{"compound": "B2 KCl", "space_group": "Pm-3m, No. 221", "system": "Se replacing Cl, 1 of 16 replaced", "method": "LDA", "calculated largest E_g near the Fermi energy [eV]": 3.461, "calculated energy separation between the highest filled and lowest empty states [eV]": 0.000, "measured": "undoped KCl (Fm-3m): band gap = 8.7 eV (single crystal, direct)"}
{"compound": "HfO₂", "space_group": "P4₂/nmc, No. 137", "method": "HSE06@PBE", "calculated E_g (direct) [eV]": 6.625, "measured": "HfO2 (monoclinic, P21/c): smallest direct gap = 5.61 eV (powder, 300 K, diffuse reflectance)"}
{"compound": "Cu₄ScY₃", "space_group": "Im-3m, No. 229", "system": "Ca replacing Sc, 1 of 4 replaced", "method": "revPBE", "density of electronic states g(E) within roughly 0.4 eV on either side of the Fermi level [states/eV per atom]": 0.745}
{"compound": "SnCdS₃", "space_group": "R3m, No. 160", "system": "sheet, 1-layer-thick film", "method": "LDA", "density of electronic states g(E) within roughly 0.2 eV on either side of the Fermi level [states/eV per atom]": 0.320}